r²SCAN predicts that D019 Co₃Pt has an energy of formation of -0.12 eV per atom. r2SCAN with spin-orbit coupling, self-consistent gives FeTe [P63/mmc] a self-consistent anisotropy constant K in r2SCAN of 0.94 MJ/m³ and a self-consistent anisotropy energy per magnetic atom in r2SCAN of 0.247 meV. r2SCAN+U+rVV10 predicts that AuCr2SbO4 [P3] has a net moment of 0.00 μB per atom. HSE06 gives MnScInAlO₆ [No. 156] a calculated band gap of 2.57 eV. r²SCAN predicts that the titanium nickel germanide Ti₂NiGe₂ [No. 31] (remark: the magnetic order is undecided) has a net moment of 0.01 μB per atom. PBEsol predicts that Fe₂AlB₂ MAB phase has a shear modulus of 132 GPa and a Young's modulus of 328 GPa. Experimentally, it has a shear modulus of 107.7 GPa (298 K, mechanical resonance) and a Young's modulus of 264.5 GPa (298 K, mechanical resonance). r²SCAN predicts that Nb₃Ag₅ intermetallic [No. 2] has a net moment of 0.00 μB per atom. r2SCAN+rVV10 gives Co₂GeTe₅ [No. 10] (remark: the magnetic order is undecided) a net moment of 0.08 μB per atom. r2SCAN+rVV10 gives the copper palladium telluride Cu₂Pd₃Te₄ [No. 164] a volume of 20.6 Å³ per atom. r2SCAN+rVV10 gives a (10-13)-oriented surface of SnGeTe₃ [No. 162] a work function of 5.01 eV. r2SCAN+rVV10 gives the barium tungsten carbide BaWC₂ [No. 1] a density of 7.62 g/cm³, an energy above competing phases of 193 meV/atom, a cohesive energy of 6.48 eV/atom and a states at Fermi level of 0.43 per eV per atom. anisotropic Eliashberg theory in r2SCAN predicts that orthorhombic ruthenium diboride has a superconducting temperature by anisotropic Eliashberg theory in r2SCAN of 1.3 K. In experiments on RuB2 (Pmmn), the superconducting temperature is 1.5 K (by magnetic susceptibility, on a polycrystal). r2SCAN+rVV10 gives ordered CdTe₀.₅Se₀.₅ [No. 115] a net moment of 0.00 μB per atom. DD-r2SCANH with spin-orbit coupling predicts that silver selenide [No. 87] has an excess of the least direct gap over the band gap by DD-r2SCANH of 0.00 eV. r²SCAN gives a (101)-oriented surface of Fe₂ZnAl₃ intermetallic [No. 98] a work function of 4.05 eV. r²SCAN predicts that AuScGeO₅ [No. 2] has a net moment of 0.00 μB per atom. r²SCAN predicts that a (110)-oriented surface of Ni₃SiH [No. 221] (no spin) has a surface energy of 1.71 J/m². r²SCAN gives Ta₆Co₆Al intermetallic [No. 166] a density of 13.67 g/cm³, an energy above competing phases of 73 meV/atom, a cohesive energy of 6.35 eV/atom and a states at Fermi level of 0.76 per eV per atom. PBEsol predicts that LiFe₃Al₄ intermetallic [No. 139] has a shear modulus of 83 GPa and a Young's modulus of 209 GPa. r²SCAN gives the hafnium manganese silicide HfMnSi [No. 62] a gain of a spin spiral over the lowest collinear order of 0.0 meV per magnetic atom, a twist of the spin spiral of 0 ° per nm, an angle from collinear of the spiral's nearest spins that turn of 0.00 ° and a share of a twist's cost that competing couplings take away of 45 %. SCAN predicts that La3Sc2AlO9 [C2/c] has a net moment of 0.00 μB per atom. the learned potential PET-MAD, at its own relaxed structure and not DFT's gives Nb5N4 [C2] a volume in a learned potential, at its own relaxed structure of 12.51 Å³ per atom, a formation energy in a learned potential, at its own relaxed structures of -1.103 eV per atom and an energy above rivals in a learned potential, at its own relaxed structures of 130 meV per atom. r²SCAN predicts that the yttrium zirconium nickel silicide YZrNi₂Si₂ [No. 187] has a volume of 16.5 Å³ per atom. r2SCAN+U gives the manganese technetium oxide MnTcO₃ [No. 15] a density of 5.81 g/cm³ and an energy above competing phases of 50 meV/atom. r²SCAN predicts that the scandium zirconium nitride Sc₄ZrN₂ [No. 36] (remark: the magnetic order is undecided) has a net moment of 0.13 μB per atom. r2SCAN+U gives the iron scandium oxide Fe₄Sc₂O₉ [No. 167] a calculated least direct gap of 1.69 eV. r²SCAN predicts that rhombohedral Ni3Se2 [R32] has a net moment of 0.00 μB per atom. r2SCAN+U predicts that a (100)-oriented surface of nickel oxide [No. 225] has a surface energy of 1.14 J/m². r²SCAN predicts that the beryllium nickel chromium oxide BeNiCr₂O₅ [No. 55] has a largest atomic moment of 2.42 μB, a magnetisation of 0.00 T and a lead of parallel spins over the best other order of -16 meV per magnetic atom. r²SCAN predicts that a (001)-oriented surface of Hf₂TaC₂N [No. 129] has a surface energy of 1.39 J/m². r²SCAN gives the zinc gallium titanium oxide ZnGa₂TiO₆ [No. 186] a density of 5.46 g/cm³, an energy above competing phases of 30 meV/atom and a cohesive energy of 5.26 eV/atom. r2SCAN+U gives MgV3Si2O8 [C2/c] a lead of the best altermagnetic order over the best other of -1.4 meV per magnetic atom.